Computed values

crystal & symmetry & system & theory & remark & result & lab value \\
\hline
zeta-V₂O₅ & C2/m, no. 12 & calculated at 600 K & r²SCAN & - & phonon thermal conductivity along the a axis 1.8 W/mK; b-axis lattice thermal conductivity 4.2 W/mK; lattice thermal conductivity κl in the c direction 2.4 W/mK & - \\
Ba₄CoNbO₈ & Cmmm, no. 65 & calculated at 300 K & r2SCAN+U & - & phonon thermal conductivity along the a axis 4.5 W/mK; b-axis lattice thermal conductivity 3.7 W/mK; lattice thermal conductivity κl in the c direction 4.5 W/mK & - \\
CaAl₁₂O₁₉ & P6₃mc, no. 186 & calculated at 600 K & r²SCAN & - & lattice thermal conductivity κL 2.7 W/mK; isotopically pure κph 2.8 W/mK; phonon thermal conductivity for a grain size of 100 nm 2.7 W/mK; lattice thermal diffusivity αL 0.68 mm²/s; volumetric heat capacity at constant volume 3.99 MJ/(m³ K); anharmonic linewidth/frequency (heat-capacity-weighted, %) 5.5 & - \\
Mg2ZnTe3 & Cc & at 300 K & r2SCAN+rVV10 & - & phonon thermal conductivity along the a axis 10 W/mK; b-axis lattice thermal conductivity 9.3 W/mK; lattice thermal conductivity κl in the c direction 10 W/mK & - \\
NiSi3P4 & I-42m & at 300 K & r²SCAN & - & lattice thermal conductivity κL 46 W/mK; isotopically pure κph 48 W/mK; phonon thermal conductivity for a grain size of 100 nm 16 W/mK; lattice thermal diffusivity αL 24 mm²/s; volumetric heat capacity at constant volume 1.93 MJ/(m³ K); anharmonic linewidth/frequency (heat-capacity-weighted, %) 0.40 & thermal conductivity = 10 W/(m K) (polycrystal, 300 K, PPMS thermal transport option) \\
Sr₃Te₂S & P3̄m1, no. 164 & calculated at 600 K & r2SCAN+rVV10 & - & lattice thermal conductivity κL 1.9 W/mK; isotopically pure κph 1.9 W/mK; phonon thermal conductivity for a grain size of 100 nm 1.6 W/mK; lattice thermal diffusivity αL 1.6 mm²/s; volumetric heat capacity at constant volume 1.23 MJ/(m³ K); anharmonic linewidth/frequency (heat-capacity-weighted, %) 3.3 & - \\
YAgGe & F-43m & at 300 K & r²SCAN & metallic, and in good metals electrons carry most of the heat; the lattice part leaves out scattering by electrons, so may be too high & lattice thermal conductivity κL 4.2 W/mK; isotopically pure κph 4.3 W/mK; phonon thermal conductivity for a grain size of 100 nm 2.2 W/mK; lattice thermal diffusivity αL 2.4 mm²/s; volumetric heat capacity at constant volume 1.76 MJ/(m³ K); anharmonic linewidth/frequency (heat-capacity-weighted, %) 1.5 & - \\
CmHCl₂ & R3m, no. 160 & calculated at 300 K & r2SCAN+rVV10 & - & lattice thermal conductivity κL 9.1 W/mK; isotopically pure κph 9.1 W/mK; phonon thermal conductivity for a grain size of 100 nm 5.5 W/mK; lattice thermal diffusivity αL 6.0 mm²/s; volumetric heat capacity at constant volume 1.52 MJ/(m³ K); anharmonic linewidth/frequency (heat-capacity-weighted, %) 1.5 & - \\
CrP₂S₆ & R3, no. 146 & calculated at 300 K & r2SCAN+rVV10 & metallic, and in good metals electrons carry most of the heat; the lattice part leaves out scattering by electrons, so may be too high & lattice thermal conductivity κL 8.2 W/mK; isotopically pure κph 8.3 W/mK; phonon thermal conductivity for a grain size of 100 nm 4.8 W/mK; lattice thermal diffusivity αL 4.8 mm²/s; volumetric heat capacity at constant volume 1.70 MJ/(m³ K); anharmonic linewidth/frequency (heat-capacity-weighted, %) 0.83 & - \\
MgZnS2 & Pmc21 & at 600 K & r²SCAN & - & lattice thermal conductivity κL 6.3 W/mK; isotopically pure κph 6.4 W/mK; phonon thermal conductivity for a grain size of 100 nm 3.8 W/mK; lattice thermal diffusivity αL 3.3 mm²/s; volumetric heat capacity at constant volume 1.90 MJ/(m³ K); anharmonic linewidth/frequency (heat-capacity-weighted, %) 2.5 & - \\
PtSiSb & P21/c & at 300 K & r²SCAN & - & lattice thermal conductivity κL 21 W/mK; isotopically pure κph 21 W/mK; phonon thermal conductivity for a grain size of 100 nm 9.1 W/mK; lattice thermal diffusivity αL 11 mm²/s; volumetric heat capacity at constant volume 1.92 MJ/(m³ K); anharmonic linewidth/frequency (heat-capacity-weighted, %) 0.50 & - \\
Y2O3 & R-3c & at 600 K & r²SCAN & - & phonon thermal conductivity along the a axis 6.3 W/mK; b-axis lattice thermal conductivity 6.3 W/mK; lattice thermal conductivity κl in the c direction 5.8 W/mK & - \\
BaYTe₂F & P4/mmm, no. 123 & calculated at 300 K & r2SCAN+rVV10 & - & phonon thermal conductivity along the a axis 2.3 W/mK; b-axis lattice thermal conductivity 2.3 W/mK; lattice thermal conductivity κl in the c direction 4.7 W/mK & - \\
Ba₃Fe₂PtO₉ & P6₃mc, no. 186 & calculated at 300 K & r2SCAN+U & - & lattice thermal conductivity κL 2.4 W/mK; isotopically pure κph 2.5 W/mK; phonon thermal conductivity for a grain size of 100 nm 2.0 W/mK; lattice thermal diffusivity αL 0.94 mm²/s; volumetric heat capacity at constant volume 2.61 MJ/(m³ K); anharmonic linewidth/frequency (heat-capacity-weighted, %) 3.2 & - \\
Zn₂MnO₄ & P4₃22, no. 95 & calculated at 600 K & r2SCAN+U & - & phonon thermal conductivity along the a axis 5.4 W/mK; b-axis lattice thermal conductivity 5.4 W/mK; lattice thermal conductivity κl in the c direction 6.1 W/mK & - \\
K₃Ba₂US₆ & C2/m, no. 12 & calculated at 300 K & r2SCAN+rVV10 & - & phonon thermal conductivity along the a axis 2.1 W/mK; b-axis lattice thermal conductivity 1.8 W/mK; lattice thermal conductivity κl in the c direction 1.3 W/mK & - \\